With r2SCAN, we obtain for ordered In₀.₂₅Ga₀.₅Al₀.₂₅P in P3m1 (in the unit cell of InGa₂AlAs₄) (remark: without LO-TO splitting) an ω_max(Γ) of 394 cm^-1. Calculations on AlNaTe₂ in P3̄m1 with PBEsol (remark: without LO-TO splitting) yield an ω_max(Γ) of 317 cm^-1. Calculations on TiOsTl2 in F-43m with SevenNet-l3i5 (machine-learned potential) (remark: without LO-TO splitting) yield an ω_max(Γ) of 175 cm^-1. Calculations on ordered AlP₀.₅As₀.₂₅Sb₀.₂₅ in Amm2 (+0.75% (001) biaxial strain) with PBEsol (remark: without LO-TO splitting) yield an ω_max(Γ) of 407 cm^-1. With PET-OMAD-S (machine-learned potential), we obtain for ordered Ge₀.₇₅Sn₀.₂₅Se₀.₂₅Te₀.₇₅ in P4/mmm (remark: without LO-TO splitting) an ω_max(Γ) of 139 cm^-1. With HSE06, we obtain for ordered PbHf₀.₅Ti₀.₅O₃ in Imm2 (under 12 GPa) (remark: without LO-TO splitting) an ω_max(Γ) of 886 cm^-1. Calculations on Cr₂Ta in Fd3̄m (+1% strain applied along the [111] axis) with r2SCAN (remark: without LO-TO splitting) yield an ω_max(Γ) of 414 cm^-1. Experiment gives CdTe (F-43m) a highest zone-centre phonon of 141 cm⁻¹ (Raman scattering). Calculations on wurtzite CdTe in P63mc with PBEsol (remark: without LO-TO splitting) yield an ω_max(Γ) of 144 cm^-1. Experiment gives Sb2Se3 (Pnma) a highest zone-centre phonon of 213 cm⁻¹ (at 300 K, by Raman spectroscopy, on a single crystal). Calculations on Sb₂Se₃ in R3̄c with PET-MAD-S 1.6 (machine-learned potential) (remark: without LO-TO splitting) yield an ω_max(Γ) of 193 cm^-1. With r2SCAN, we obtain for HgMoO4 in C2/c (remark: without LO-TO splitting) an ω_max(Γ) of 932 cm^-1. With r2SCAN, we obtain for LaNiO₂ in P4/mmm (-3% (100) biaxial strain) (remark: doubtful; without LO-TO splitting) an ω_max(Γ) of 646 cm^-1. With HSE06, we obtain for C₂Ge₃NbSi₄ in Imm2 (remark: without LO-TO splitting) an ω_max(Γ) of 804 cm^-1. Calculations on AuCd₅ in P6̄2m with PBEsol (remark: without LO-TO splitting) yield an ω_max(Γ) of 154 cm^-1. Calculations on Cd₂HfO₄ in C2/m with PET-MAD-S 1.6 (machine-learned potential) (remark: without LO-TO splitting) yield an ω_max(Γ) of 686 cm^-1. With r2SCAN, we obtain for Rb2CaThO4 in P2/m (+1.2% biaxial strain in the (010) plane) (remark: without LO-TO splitting) an ω_max(Γ) of 521 cm^-1. Calculations on PtS₃SeTi in P3m1 ((0001) biaxial strain, ε∥ = +1.6%, ε⊥ = 0) with r²SCAN+D3(BJ) (remark: without LO-TO splitting) yield an ω_max(Γ) of 344 cm^-1.